Relaxed structures from a DFT study of Mn on Pb's site in PbS (Fm-3m)

They can include metastable forms and reference structures, such as a clean host or a free molecule. Learned potentials proposed many of the starting structures, and made any amorphous part.

A periodic cell (MnPb63S64, atomic moments summing to 4.6 μB), relaxed in r2SCAN+rVV10:
128
Lattice="-11.8838 0 11.8838 0 11.8838 11.8838 -11.8838 11.8838 0" pbc="T T T"
Mn -11.859 11.886 0.04
S -11.879 11.886 2.752
Pb -11.874 8.952 2.944
Pb -5.926 2.974 2.987
S -2.959 2.97 2.986
Pb -8.907 5.95 2.982
S -5.934 5.944 2.984
Pb -2.96 5.941 2.984
S -8.907 8.918 2.981
Pb -5.935 8.918 2.985
Pb -14.811 11.885 2.959
Pb -11.872 11.887 5.944
S -8.916 11.886 5.949
Pb -8.902 2.973 5.96
S -5.931 2.97 5.957
Pb -11.874 5.944 5.951
S -8.909 5.945 5.956
Pb -5.934 5.946 5.958
S -2.96 5.944 5.958
Pb -14.843 8.916 5.954
S -11.875 8.927 5.954
Pb -8.905 8.919 5.951
S -5.933 8.918 5.956
Pb -2.96 8.918 5.96
Pb -17.809 11.886 5.961
S -14.833 11.886 5.961
S -11.874 14.844 5.955
Pb -14.843 14.856 5.955
Pb -8.903 14.852 5.953
S -8.904 2.968 8.933
Pb -14.84 5.939 8.932
S -11.875 5.937 8.938
Pb -8.905 5.941 8.929
S -5.932 5.944 8.932
Pb -17.814 8.916 8.929
S -14.844 8.917 8.929
Pb -11.869 8.901 8.908
S -8.9 8.915 8.925
Pb -5.925 8.92 8.929
S -2.956 8.917 8.932
S -17.818 11.886 8.938
Pb -14.856 11.886 8.916
S -11.862 11.886 8.915
Pb -8.882 11.886 8.919
S -5.916 11.886 8.94
Pb -17.814 14.856 8.929
S -14.843 14.855 8.93
Pb -11.868 14.873 8.908
S -8.899 14.857 8.926
Pb -5.924 14.852 8.931
Pb -14.841 17.832 8.931
S -11.875 17.835 8.939
Pb -8.905 17.83 8.93
Pb -11.869 2.92 8.968
Pb -20.841 11.886 8.987
S -11.873 2.727 11.908
Pb -14.803 2.944 11.902
Pb -17.805 5.947 11.898
S -14.844 5.944 11.9
Pb -11.865 5.944 11.893
S -8.918 5.938 11.899
S -17.813 8.925 11.899
Pb -14.851 8.904 11.9
S -11.865 8.882 11.895
Pb -8.877 8.901 11.898
S -5.924 8.927 11.899
Pb -20.822 8.964 11.897
S -21.083 11.886 11.915
Pb -17.77 11.886 11.897
S -14.895 11.886 11.906
Pb -11.818 11.886 11.866
S -8.906 11.887 11.895
Pb -5.866 11.885 11.905
S -2.773 11.887 11.914
Pb -20.821 14.806 11.899
S -17.811 14.848 11.9
S -5.922 14.846 11.9
Pb -14.851 14.867 11.901
S -11.863 14.892 11.897
Pb -8.877 14.868 11.899
Pb -17.805 17.824 11.898
S -14.843 17.828 11.9
Pb -11.865 17.828 11.894
S -8.918 17.836 11.899
Pb -14.803 20.827 11.9
S -11.873 21.046 11.909
Pb -20.826 11.886 14.823
Pb -23.757 14.821 14.828
S -11.877 5.941 14.864
S -14.847 8.916 14.871
Pb -11.871 8.899 14.881
S -8.903 8.915 14.87
S -17.823 11.886 14.863
Pb -14.852 11.886 14.881
S -11.874 11.887 14.92
Pb -8.878 11.886 14.887
S -5.926 11.886 14.86
S -20.79 14.853 14.867
Pb -17.817 14.852 14.87
S -14.846 14.855 14.872
Pb -11.87 14.873 14.881
S -8.902 14.857 14.872
Pb -20.79 17.822 14.866
S -17.818 17.827 14.868
Pb -14.843 17.83 14.868
S -11.877 17.832 14.865
Pb -17.81 20.798 14.87
S -14.844 20.8 14.868
S -11.875 8.924 17.84
Pb -17.806 11.885 17.838
S -14.838 11.886 17.849
Pb -11.863 11.886 17.8
S -8.912 11.886 17.847
S -11.874 14.848 17.843
S -17.815 14.854 17.842
Pb -14.843 14.853 17.846
Pb -23.758 17.829 17.835
S -20.792 17.827 17.84
Pb -17.818 17.826 17.842
S -14.844 17.828 17.841
Pb -20.786 20.798 17.843
S -17.816 20.801 17.84
S -14.839 14.854 20.817
S -17.816 17.828 20.816
S -20.789 20.804 20.815
Pb -14.789 11.885 20.854
Pb -23.754 20.852 20.85
S -11.883 11.886 21.138

A periodic cell (MnPb26S27, atomic moments summing to 4.6 μB), relaxed in r2SCAN+rVV10:
54
Lattice="8.9129 0 -8.9129 0 8.9129 -8.9129 8.9129 8.9129 0" pbc="T T T"
Pb 14.892 14.899 -17.808
S 8.91 8.927 -14.962
Pb 8.901 5.996 -14.884
Pb 14.846 11.896 -14.853
Pb 11.862 8.932 -14.838
S 11.88 11.894 -14.826
S 14.858 14.877 -14.842
Pb 5.924 5.955 -11.867
Pb 11.873 5.962 -11.856
S 5.945 8.926 -11.855
Pb 8.891 8.938 -11.939
Pb 14.842 8.923 -11.855
Pb 11.859 11.893 -11.862
S 14.846 11.889 -11.862
Pb 8.898 2.955 -11.815
S 8.893 5.977 -11.844
S 11.87 8.926 -11.847
S 8.898 11.876 -11.836
Pb 8.899 14.895 -11.818
S 11.858 14.873 -11.845
S 8.905 2.562 -8.879
Pb 5.983 2.949 -8.895
Pb 11.814 2.953 -8.892
Pb 2.912 5.991 -8.89
S 5.945 5.983 -8.9
Pb 8.898 6.044 -8.89
S 11.861 5.979 -8.877
S 2.777 8.927 -8.884
Pb 5.872 8.937 -8.906
S 8.891 8.934 -8.872
Pb 11.945 8.935 -8.88
S 15 8.925 -8.896
Pb 8.895 11.849 -8.899
S 5.947 11.877 -8.899
S 11.861 11.881 -8.878
S 8.9 15.279 -8.885
Pb 5.96 0.016 -5.958
Pb 8.901 2.954 -5.977
Pb 2.963 2.986 -5.921
S 5.953 2.978 -5.926
S 2.968 5.963 -5.917
Pb 5.942 5.96 -5.928
S 8.918 5.978 -5.928
Pb 11.871 5.958 -5.918
S 5.951 8.928 -5.926
Pb 8.917 8.932 -5.873
S 11.875 8.925 -5.924
S 8.917 11.878 -5.921
Pb 5.929 2.988 -2.951
Pb 2.93 0.014 -2.928
S 2.951 2.98 -2.926
S 5.929 5.962 -2.95
S 8.897 8.923 -2.764
Mn 8.943 8.917 -0.039

A periodic cell (MnPb63S64, atomic moments summing to 4.6 μB), relaxed in r2SCAN+rVV10:
128
Lattice="-11.8838 0 11.8838 0 11.8838 11.8838 -11.8838 11.8838 0" pbc="T T T"
Pb -2.931 2.928 0.003
Pb -5.943 5.943 0
S -11.888 11.885 2.718
Pb -2.929 0.002 2.927
Pb -0.004 2.927 2.928
Pb -5.943 2.971 2.971
S -2.971 2.968 2.97
Pb -8.917 5.948 2.968
S -5.946 5.943 2.968
Pb -2.974 5.939 2.972
S -8.919 8.917 2.966
Pb -5.948 8.918 2.969
Pb -5.943 0.001 5.941
Pb -8.915 2.971 5.942
S -5.944 2.971 5.942
Pb -2.973 2.972 5.941
Pb -11.886 5.944 5.941
S -8.918 5.944 5.942
Pb -5.944 5.944 5.941
S -2.971 5.944 5.944
Pb -0.002 5.943 5.941
Pb -14.856 8.917 5.94
S -11.886 8.924 5.939
Pb -8.918 8.92 5.938
S -5.944 8.916 5.943
Pb -2.972 8.919 5.946
S -14.845 11.886 5.941
Pb -11.889 11.884 5.924
S -8.924 11.885 5.93
Pb -5.944 11.885 5.941
S -11.886 14.844 5.94
Pb -8.917 14.85 5.938
S -8.916 2.968 8.915
Pb -5.944 2.972 8.912
Pb -14.854 5.938 8.916
S -11.886 5.937 8.926
Pb -8.916 5.94 8.914
S -5.944 5.945 8.915
Pb -2.969 5.95 8.915
Pb -17.828 8.917 8.913
S -14.858 8.913 8.913
Pb -11.885 8.899 8.895
S -8.912 8.911 8.91
Pb -5.94 8.921 8.915
S -2.968 8.919 8.918
S -17.827 11.886 8.923
Pb -14.874 11.887 8.89
S -11.878 11.884 8.883
Pb -8.901 11.885 8.897
S -5.932 11.886 8.923
S -14.857 14.86 8.913
Pb -11.886 14.871 8.892
S -8.913 14.859 8.911
Pb -5.94 14.85 8.915
S -11.886 17.832 8.926
Pb -8.917 17.831 8.915
Pb -8.96 0.002 8.957
S -11.887 2.717 11.882
S -14.846 5.939 11.885
Pb -11.882 5.941 11.88
S -8.927 5.939 11.884
Pb -5.942 5.945 11.883
S -17.826 8.924 11.883
Pb -14.87 8.896 11.885
S -11.883 8.887 11.88
Pb -8.897 8.896 11.884
S -5.943 8.925 11.884
Pb -20.839 8.963 11.88
Pb -2.929 8.96 11.886
S -21.082 11.885 11.883
Pb -17.803 11.884 11.875
S -14.901 11.884 11.888
Pb -11.877 11.884 11.867
S -8.883 11.885 11.875
Pb -5.941 11.883 11.885
S -2.713 11.886 11.885
Pb -20.836 14.807 11.881
S -17.825 14.846 11.883
S -5.942 14.845 11.884
Pb -14.872 14.873 11.885
S -11.883 14.877 11.881
Pb -8.897 14.87 11.884
S -14.846 17.83 11.884
Pb -11.883 17.819 11.88
S -8.927 17.831 11.884
S -11.887 21.056 11.882
S -11.886 5.939 14.846
Pb -20.845 11.884 14.801
S -17.834 11.885 14.846
S -5.944 11.885 14.845
S -11.886 17.829 14.846
Pb -11.888 20.841 14.809
S -14.86 8.911 14.859
Pb -11.887 8.896 14.867
S -8.915 8.91 14.856
Pb -5.943 8.915 14.854
Pb -14.869 11.884 14.866
S -11.891 11.884 14.901
Pb -8.895 11.883 14.871
S -20.802 14.852 14.851
Pb -17.831 14.852 14.855
S -14.859 14.858 14.859
Pb -11.887 14.869 14.867
S -8.915 14.858 14.856
Pb -20.799 17.82 14.854
S -17.829 17.827 14.852
Pb -14.857 17.831 14.855
S -14.856 20.802 14.853
S -11.886 8.922 17.823
Pb -8.915 8.915 17.826
S -14.847 11.885 17.833
Pb -11.879 11.883 17.797
S -8.922 11.884 17.824
S -11.886 14.846 17.824
S -17.828 14.854 17.826
Pb -14.856 14.852 17.83
S -20.802 17.827 17.826
Pb -17.828 17.827 17.825
S -14.855 17.828 17.828
S -17.828 20.799 17.826
Pb -11.883 8.964 20.836
Pb -14.807 11.887 20.841
Pb -11.883 14.808 20.834
S -14.852 14.853 20.802
S -17.828 17.828 20.799
S -20.801 20.803 20.798
S -11.887 11.886 21.08
Mn -11.885 11.887 23.758

A periodic cell (MnPb26S27, net moment 5 μB), relaxed in HSE06:
54
Lattice="8.9129 0 -8.9129 0 8.9129 -8.9129 8.9129 8.9129 0" pbc="T T T"
Pb 11.899 11.87 -17.779
Pb 14.951 14.921 -17.785
S 8.903 8.907 -15.051
S 11.843 11.875 -14.9
S 14.819 14.852 -14.921
Pb 6.003 8.921 -14.844
Pb 8.97 11.87 -14.849
Pb 11.939 14.867 -14.809
S 8.86 5.944 -11.942
S 5.896 8.903 -11.933
Pb 8.934 8.923 -11.893
S 11.838 8.903 -11.919
S 8.861 11.854 -11.947
S 14.801 11.861 -11.942
S 11.823 14.852 -11.925
Pb 5.998 5.948 -11.837
Pb 11.929 5.955 -11.833
Pb 2.992 8.921 -11.833
Pb 5.997 11.891 -11.838
Pb 11.927 11.887 -11.835
Pb 8.964 14.922 -11.796
S 8.858 2.504 -8.975
S 5.889 5.945 -8.97
S 11.791 5.953 -8.953
S 8.833 8.925 -9
S 5.883 11.853 -8.97
S 11.792 11.861 -8.951
S 8.857 15.307 -8.975
Pb 6.044 2.918 -8.872
Pb 2.995 5.972 -8.865
Pb 8.961 6.055 -8.873
S 2.779 8.908 -8.928
Pb 5.941 8.923 -8.902
Pb 11.973 8.921 -8.871
S 14.812 8.905 -8.939
Pb 8.967 11.822 -8.867
Mn 0.239 8.909 -8.68
S 5.905 2.953 -6.009
S 2.929 5.936 -5.989
S 8.876 5.952 -6.039
S 5.911 8.903 -5.991
S 11.857 8.906 -5.973
S 8.878 11.862 -6.038
Pb 3.026 2.975 -5.897
Pb 0.058 5.972 -5.927
Pb 6.001 5.954 -5.906
Pb 3.033 8.921 -5.889
Pb 8.964 8.921 -5.863
Pb 6 11.887 -5.908
S 2.91 2.954 -3.012
S 5.889 5.942 -3.029
S 8.893 8.905 -3.022
Pb 0.051 2.918 -2.878
Pb 6.007 8.92 -2.917

A periodic cell (MnPb26S27, charge +3), relaxed in HSE06:
54
Lattice="8.9129 0 -8.9129 0 8.9129 -8.9129 8.9129 8.9129 0" pbc="T T T"
Pb 11.827 8.906 -14.871
S 11.877 11.847 -14.87
Pb 14.849 11.905 -14.857
Pb 11.916 14.812 -14.872
S 14.859 14.882 -14.942
Pb 8.917 5.988 -14.813
Pb 5.999 8.907 -14.846
Pb 8.915 11.823 -14.816
S 8.879 8.904 -14.697
Pb 8.942 8.909 -11.963
S 11.951 8.899 -11.95
Pb 8.93 2.987 -11.88
S 8.88 5.933 -11.888
Pb 2.994 8.908 -11.892
S 5.9 8.887 -11.886
Pb 14.851 8.912 -11.882
S 14.849 11.811 -11.91
S 8.902 11.872 -11.894
Pb 11.924 11.91 -11.893
Pb 8.947 14.826 -11.879
S 11.832 14.883 -11.894
Pb 5.949 5.902 -11.849
S 2.332 8.898 -9.068
S 8.907 2.277 -8.984
S 5.961 5.979 -8.978
S 15.405 8.897 -9.01
S 5.967 11.8 -8.954
S 8.912 15.523 -8.974
Pb 6.052 2.923 -8.911
Pb 2.936 6 -8.921
Pb 8.972 6.031 -8.861
S 11.841 5.978 -8.939
Pb 6.082 8.92 -8.857
Pb 11.959 8.92 -8.868
Pb 2.922 11.816 -8.921
Pb 8.959 11.831 -8.862
S 11.845 11.814 -8.921
Pb 6.062 14.918 -8.904
S 8.966 8.921 -8.756
S 5.955 2.918 -6
Pb 2.999 2.994 -5.958
S 2.951 5.968 -5.981
S 8.907 5.961 -5.971
S 11.873 8.909 -5.978
S 8.917 11.852 -5.975
Pb 5.937 5.909 -5.939
S 5.903 8.901 -5.937
Pb 8.929 8.904 -5.923
S 2.942 2.913 -2.963
Pb 3.016 5.899 -2.972
S 5.909 5.959 -3.024
Pb 5.947 3.003 -2.943
S 8.929 8.897 -2.605
Mn 8.922 8.904 -0.41

A periodic cell (MnPb26S27, charge +3, net moment 2 μB), relaxed in HSE06 with forces of up to 0.15 eV/Å left:
54
Lattice="8.9129 0 -8.9129 0 8.9129 -8.9129 8.9129 8.9129 0" pbc="T T T"
S 11.869 11.871 -14.872
Pb 11.911 14.845 -14.85
S 14.851 14.856 -14.912
Pb 8.936 5.996 -14.821
Pb 5.997 8.912 -14.824
S 8.9 8.906 -14.778
Pb 11.851 8.907 -14.844
Pb 8.928 11.812 -14.833
Pb 8.924 8.909 -11.956
Pb 5.984 5.942 -11.853
S 8.897 5.931 -11.896
S 5.962 8.895 -11.927
S 11.9 8.901 -11.911
Pb 5.977 11.881 -11.865
S 8.903 11.863 -11.892
Pb 11.917 11.879 -11.881
S 14.85 11.861 -11.913
S 11.86 14.843 -11.895
Pb 8.951 14.886 -11.87
S 8.906 2.425 -8.963
S 5.95 5.949 -8.958
S 2.422 8.9 -8.951
S 15.299 8.9 -8.959
S 8.898 15.377 -8.964
Pb 6.021 2.932 -8.903
S 11.834 5.949 -8.928
Pb 2.954 5.987 -8.912
Pb 8.961 6.051 -8.877
Pb 6.052 8.915 -8.895
Pb 11.898 8.91 -8.896
Pb 2.941 11.823 -8.92
S 5.97 11.831 -8.946
Pb 8.948 11.777 -8.881
S 11.854 11.843 -8.921
Pb 6.034 14.903 -8.897
S 8.926 8.913 -8.847
S 5.947 2.95 -5.983
S 2.945 5.942 -5.968
S 8.9 5.955 -5.995
S 5.954 8.902 -6.003
S 11.869 8.906 -5.979
S 8.91 11.867 -5.991
Pb 2.992 2.968 -5.94
Pb 5.956 5.929 -5.927
Pb 8.936 8.911 -5.867
Pb 5.948 11.887 -5.939
Pb 0.033 2.929 -2.959
S 2.953 2.953 -2.973
Pb 3.011 5.937 -2.956
S 5.93 5.924 -3.014
Pb 5.968 8.911 -2.985
Pb 11.873 8.907 -2.968
S 8.923 8.901 -2.872
Mn 8.892 8.9 -0.249

A periodic cell (MnPb26S27, charge -1), relaxed in HSE06:
54
Lattice="8.9129 0 -8.9129 0 8.9129 -8.9129 8.9129 8.9129 0" pbc="T T T"
Pb 14.946 14.969 -17.769
S 8.978 8.864 -15.115
S 11.861 11.9 -14.882
S 14.836 14.882 -14.932
Pb 11.996 8.946 -14.752
Pb 11.943 14.858 -14.805
S 8.836 5.971 -11.965
S 5.878 8.922 -11.954
S 8.848 11.865 -12.042
S 11.867 8.926 -11.892
Pb 8.921 8.958 -11.879
S 14.798 11.881 -11.945
S 11.813 14.882 -11.908
Pb 5.989 5.976 -11.847
Pb 11.941 5.958 -11.809
Pb 14.955 8.949 -11.795
Pb 5.99 11.892 -11.847
Pb 11.931 11.897 -11.794
Pb 8.979 14.971 -11.794
Pb 8.945 2.995 -11.703
S 8.724 9.109 -9.108
S 8.829 1.825 -9.002
S 5.871 5.969 -8.995
S 5.79 11.858 -8.984
Pb 6.128 2.995 -8.888
Pb 11.843 2.992 -8.857
Pb 8.927 5.777 -8.909
S 11.814 5.913 -8.93
S 2.717 8.864 -8.855
Pb 11.87 8.915 -8.871
S 14.615 8.878 -8.918
Pb 5.954 8.956 -8.915
Pb 8.904 11.843 -8.928
S 11.774 11.854 -8.928
S 8.893 15.578 -8.938
Pb 3.014 5.948 -8.835
Mn 0.526 8.767 -8.392
S 8.903 11.857 -6.055
Pb 5.988 0.032 -5.986
S 5.919 2.997 -6.025
Pb 8.976 2.992 -5.992
S 8.902 5.91 -6.02
S 2.957 5.956 -5.961
S 5.941 8.925 -5.963
Pb 8.964 8.915 -5.961
Pb 3.013 2.971 -5.911
Pb 0.086 5.948 -5.91
Pb 6.027 5.957 -5.894
S 11.908 8.916 -5.923
Pb 6.038 11.896 -5.902
S 8.915 8.882 -3.216
S 2.894 2.999 -2.999
S 5.875 5.971 -3.044
Pb 2.939 0.033 -2.936

A periodic cell (MnPb26S27, charge -1, net moment 4 μB), relaxed in HSE06:
54
Lattice="8.9129 0 -8.9129 0 8.9129 -8.9129 8.9129 8.9129 0" pbc="T T T"
Pb 11.901 11.878 -17.781
Pb 14.955 14.916 -17.779
S 8.91 8.907 -15.063
S 11.838 11.874 -14.906
S 14.812 14.868 -14.923
Pb 6.005 8.915 -14.844
Pb 8.966 11.879 -14.845
Pb 11.947 14.862 -14.8
S 8.855 5.946 -11.957
S 8.857 11.851 -11.959
S 5.899 8.913 -11.931
Pb 8.938 8.919 -11.89
S 11.845 8.913 -11.915
S 14.793 11.864 -11.95
S 11.822 14.868 -11.932
Pb 6.002 5.934 -11.832
Pb 11.929 5.949 -11.831
Pb 2.992 8.916 -11.83
Pb 6.003 11.893 -11.831
Pb 11.926 11.884 -11.831
Pb 8.968 14.916 -11.793
S 8.852 2.515 -8.98
S 5.875 5.947 -8.976
S 11.794 5.963 -8.957
S 8.84 8.918 -8.994
S 5.872 11.85 -8.974
S 11.793 11.854 -8.958
S 8.844 15.299 -8.988
Pb 6.047 2.918 -8.87
Pb 2.995 5.965 -8.86
Pb 8.97 6.025 -8.864
S 2.768 8.908 -8.922
Pb 5.944 8.919 -8.899
Pb 11.983 8.923 -8.868
S 14.831 8.9 -8.937
Pb 8.971 11.838 -8.862
Mn 0.22 8.905 -8.699
S 5.896 2.957 -6.007
S 2.926 5.948 -5.993
S 8.874 5.961 -6.038
S 5.916 8.913 -5.986
S 11.865 8.909 -5.967
S 8.873 11.856 -6.039
Pb 3.031 2.977 -5.89
Pb 6.004 5.949 -5.905
Pb 0.061 5.963 -5.926
Pb 3.032 8.92 -5.891
Pb 8.967 8.923 -5.856
Pb 6.003 11.884 -5.908
S 2.911 2.958 -3.021
S 5.881 5.953 -3.037
S 8.894 8.9 -3.006
Pb 0.051 2.918 -2.875
Pb 6.005 8.912 -2.92

A periodic cell (MnPb26S27, charge +5), relaxed in HSE06:
54
Lattice="8.9129 0 -8.9129 0 8.9129 -8.9129 8.9129 8.9129 0" pbc="T T T"
S 8.581 8.92 -15.134
S 11.898 11.866 -14.868
S 14.887 14.877 -14.883
Pb 8.888 5.952 -14.805
Pb 8.883 11.876 -14.822
Pb 14.808 11.933 -14.816
Pb 11.896 14.809 -14.837
Pb 14.671 17.811 -14.677
S 11.967 8.926 -11.962
S 8.912 5.936 -11.917
S 5.969 8.92 -11.854
Pb 9.004 8.907 -11.917
S 8.933 11.879 -11.919
Pb 11.914 11.924 -11.926
S 14.881 11.869 -11.894
Pb 14.84 14.814 -11.897
S 11.873 14.873 -11.883
Pb 11.84 17.814 -11.845
S 9.129 8.913 -9.127
Pb 8.976 6.104 -8.975
S 3.228 8.917 -8.956
Pb 5.902 8.912 -8.957
Pb 11.92 8.903 -9.008
Pb 8.966 11.714 -8.988
S 8.87 1.961 -8.867
S 5.951 5.886 -8.935
S 11.919 5.93 -8.928
Pb 3.067 6.03 -8.925
Pb 14.811 5.954 -8.894
Pb 3.059 11.799 -8.937
S 5.955 11.937 -8.928
S 11.927 11.877 -8.921
Pb 14.803 11.883 -8.898
S 8.872 15.893 -8.866
S 15.134 8.925 -8.585
Mn 8.328 0.009 -8.326
S 5.967 2.939 -5.968
S 2.985 5.945 -5.96
Pb 3.025 8.899 -5.989
S 11.851 8.924 -5.966
S 8.929 11.931 -5.955
Pb 2.982 3.024 -5.934
Pb 5.898 5.912 -5.903
S 8.934 5.876 -5.948
Pb 8.949 8.911 -5.9
S 5.807 8.926 -5.805
S 8.954 8.921 -3.224
Pb 8.929 6.031 -3.069
Pb 8.92 11.804 -3.071
S 2.983 2.937 -2.967
Pb 5.918 3.029 -2.994
Pb 3.004 5.915 -3.007
S 5.946 5.947 -2.986
Pb 5.987 8.902 -3.026

A periodic cell (MnPb26S27, charge +3, net moment 2 μB), relaxed in HSE06:
54
Lattice="8.9129 0 -8.9129 0 8.9129 -8.9129 8.9129 8.9129 0" pbc="T T T"
S 8.845 8.918 -15.011
Pb 8.92 5.976 -14.876
S 11.947 11.877 -14.869
Pb 14.833 11.879 -14.864
S 14.86 14.865 -14.877
Pb 11.876 14.84 -14.845
S 6.023 8.904 -11.96
Pb 5.99 5.944 -11.887
S 8.857 5.961 -11.897
Pb 8.902 8.915 -11.922
S 11.962 8.905 -11.853
Pb 11.865 11.879 -11.896
S 14.864 11.871 -11.875
S 11.814 14.874 -11.881
Pb 14.894 8.915 -11.821
S 8.918 11.863 -11.842
Pb 8.942 14.91 -11.834
S 8.929 15.184 -8.951
S 8.894 2.635 -8.883
Pb 5.981 2.956 -8.934
S 5.955 5.935 -8.933
Pb 2.942 5.958 -8.896
Pb 8.928 6.01 -8.889
S 11.886 5.956 -8.947
S 2.774 8.919 -8.887
Pb 5.89 8.919 -8.905
S 8.918 8.913 -8.92
Pb 11.936 8.91 -8.927
S 15.062 8.904 -8.949
Pb 8.911 11.822 -8.947
S 5.937 11.873 -8.897
S 11.864 11.891 -8.903
Pb 6.022 14.884 -8.884
Pb 5.985 0.004 -5.979
Pb 8.896 2.916 -6.001
S 6.011 2.953 -5.961
S 2.975 5.953 -5.973
S 8.919 5.96 -5.997
Pb 2.942 8.914 -6.014
S 5.86 8.92 -5.981
Pb 5.965 5.946 -5.934
Pb 8.932 8.913 -5.908
S 11.797 8.921 -5.873
S 8.963 11.863 -5.94
Pb 11.848 11.885 -5.947
S 2.981 2.958 -2.963
Pb 5.953 2.987 -2.979
S 5.872 5.948 -2.965
Pb 2.999 5.953 -2.969
Pb 8.913 11.851 -2.954
Pb 11.855 8.912 -2.944
S 8.98 8.907 -2.831
Pb 2.905 2.942 -0.036
Mn 8.91 8.911 -0.001

A periodic cell (MnPb26S27, charge -1, net moment 6 μB), relaxed in HSE06 with forces of up to 0.10 eV/Å left:
54
Lattice="8.9129 0 -8.9129 0 8.9129 -8.9129 8.9129 8.9129 0" pbc="T T T"
Pb 11.898 11.879 -17.787
Pb 14.948 14.92 -17.783
S 8.917 8.917 -15.064
S 11.845 11.877 -14.899
S 14.824 14.863 -14.917
Pb 5.99 8.915 -14.846
Pb 8.96 11.879 -14.85
Pb 11.937 14.854 -14.812
S 8.859 5.94 -11.945
S 5.904 8.913 -11.928
Pb 8.936 8.915 -11.911
S 11.855 8.912 -11.91
S 8.862 11.859 -11.949
S 14.807 11.867 -11.937
S 11.827 14.864 -11.921
Pb 5.988 5.927 -11.847
Pb 11.927 5.943 -11.839
Pb 2.99 8.916 -11.845
Pb 5.985 11.899 -11.849
Pb 11.927 11.889 -11.839
Pb 8.964 14.919 -11.798
S 8.863 2.495 -8.969
S 5.887 5.941 -8.973
S 11.802 5.963 -8.952
S 8.833 8.915 -9.001
S 5.883 11.858 -8.97
S 11.795 11.868 -8.953
S 8.856 15.327 -8.976
Pb 6.036 2.911 -8.879
Pb 2.987 5.957 -8.866
Pb 8.962 6.015 -8.873
S 2.766 8.917 -8.915
Pb 5.923 8.915 -8.899
Pb 11.978 8.917 -8.871
S 14.825 8.902 -8.94
Pb 8.959 11.822 -8.874
Mn 0.24 8.912 -8.678
S 5.909 2.959 -6.005
S 2.936 5.949 -5.983
S 8.88 5.962 -6.03
S 5.923 8.912 -5.975
S 11.876 8.911 -5.955
S 8.879 11.87 -6.035
Pb 3.021 2.977 -5.901
Pb 5.995 5.942 -5.907
Pb 0.055 5.956 -5.934
Pb 3.041 8.919 -5.881
Pb 8.965 8.918 -5.861
Pb 5.994 11.89 -5.907
S 2.913 2.96 -3.01
S 5.893 5.956 -3.025
S 8.892 8.902 -3.01
Pb 0.042 2.913 -2.885
Pb 5.998 8.915 -2.924

A periodic cell (MnPb26S27, charge +5, net moment 2 μB), relaxed in HSE06:
54
Lattice="8.9129 0 -8.9129 0 8.9129 -8.9129 8.9129 8.9129 0" pbc="T T T"
Pb 14.876 14.878 -17.822
S 8.832 8.924 -15.066
S 11.874 11.847 -14.876
S 14.866 14.843 -14.852
Pb 14.839 11.899 -14.847
Pb 11.882 14.846 -14.845
Pb 14.816 17.806 -14.83
S 11.973 8.935 -11.975
Pb 8.925 8.902 -11.921
S 8.961 11.836 -11.862
Pb 11.905 11.905 -11.898
S 14.911 11.872 -11.892
S 11.899 14.888 -11.91
Pb 14.855 14.851 -11.889
Pb 11.877 17.81 -11.882
S 8.915 5.952 -11.841
S 5.944 8.942 -11.842
S 9.094 8.918 -9.093
Pb 8.973 6.059 -8.967
S 3.117 8.918 -8.988
Pb 8.961 11.75 -8.981
Pb 5.944 2.974 -8.916
S 5.906 5.934 -8.897
Pb 2.982 5.994 -8.917
S 11.855 5.967 -8.941
Pb 5.88 8.902 -8.937
Pb 11.923 8.905 -8.926
Pb 2.983 11.833 -8.938
S 5.907 11.886 -8.885
S 11.844 11.856 -8.92
S 8.825 2.377 -8.829
S 15.059 8.921 -8.846
S 8.843 15.501 -8.836
Mn 8.554 0.017 -8.559
Pb 8.901 2.958 -5.964
S 2.982 5.927 -5.983
Pb 2.99 8.893 -5.995
S 11.829 8.923 -5.952
Pb 8.909 14.867 -5.957
Pb 2.97 2.99 -5.944
S 5.929 2.959 -5.933
Pb 5.931 5.94 -5.937
S 8.908 5.915 -5.912
Pb 8.931 8.903 -5.88
S 8.89 11.869 -5.906
S 5.828 8.937 -5.832
S 8.978 8.92 -3.107
S 3.032 2.923 -3.014
Pb 5.934 2.998 -2.973
Pb 2.984 5.943 -2.992
S 5.953 5.964 -2.961
Pb 8.928 6.001 -2.984
Pb 5.991 8.897 -2.996
Pb 8.917 11.847 -2.992

A periodic cell (MnPb26S27, charge +5, net moment 4 μB), relaxed in HSE06:
54
Lattice="8.9129 0 -8.9129 0 8.9129 -8.9129 8.9129 8.9129 0" pbc="T T T"
S 8.837 8.917 -14.984
S 11.896 11.876 -14.865
S 14.867 14.845 -14.867
Pb 5.958 5.938 -11.875
Pb 8.924 8.912 -11.903
S 11.952 8.91 -11.95
Pb 5.949 11.89 -11.869
S 8.957 11.86 -11.878
Pb 11.888 11.889 -11.889
S 14.912 11.873 -11.911
S 11.912 14.887 -11.933
S 8.902 5.955 -11.849
S 5.943 8.909 -11.828
S 11.88 5.967 -8.954
S 3.073 8.914 -8.966
S 9.026 8.913 -9.019
Pb 8.945 11.783 -8.954
S 8.872 2.517 -8.872
Pb 5.991 2.944 -8.921
S 5.936 5.948 -8.916
Pb 2.938 5.988 -8.927
Pb 8.947 6.05 -8.946
Pb 5.891 8.911 -8.912
Pb 11.902 8.916 -8.919
S 14.985 8.911 -8.856
Pb 2.954 11.836 -8.94
S 5.927 11.899 -8.909
S 11.849 11.876 -8.902
Pb 5.989 14.882 -8.914
S 8.876 15.299 -8.875
Mn 17.538 8.909 -8.638
Pb 8.907 2.94 -5.996
S 5.952 2.98 -5.952
S 3.001 5.946 -5.999
Pb 2.963 8.913 -5.982
Pb 11.867 11.889 -5.959
Pb 8.911 14.882 -5.996
Pb 5.941 5.943 -5.941
S 8.915 5.935 -5.935
Pb 11.863 5.935 -5.948
Pb 8.909 8.917 -5.887
S 11.81 8.916 -5.941
Pb 14.852 8.914 -5.948
Pb 5.937 11.883 -5.946
S 8.919 11.88 -5.937
S 5.821 8.914 -5.833
S 8.962 8.913 -3.056
Pb 2.96 0.002 -2.958
S 3.029 2.938 -3.003
Pb 2.974 5.937 -2.982
S 5.944 5.954 -2.976
Pb 8.932 5.989 -2.962
Pb 5.978 8.916 -2.968
Pb 8.925 11.839 -2.943
